Simulation summary

1. AuZr₄ (I4/mmm, #139): MACE-MPA-0 (machine-learned potential) (remark: without LO-TO splitting) highest Γ-point phonon frequency 177 cm^-1
2. rock-salt PbTe (Fm-3m), +2.25% uniaxial strain along [110], other dimensions held: GGA-PBEsol (remark: without LO-TO splitting) highest Γ-point phonon frequency 44 cm^-1; vs measured: unstrained PbTe (rocksalt, Fm-3m): highest zone-centre phonon = 25.81 cm⁻¹ (single crystal, 100 K, inelastic neutron scattering)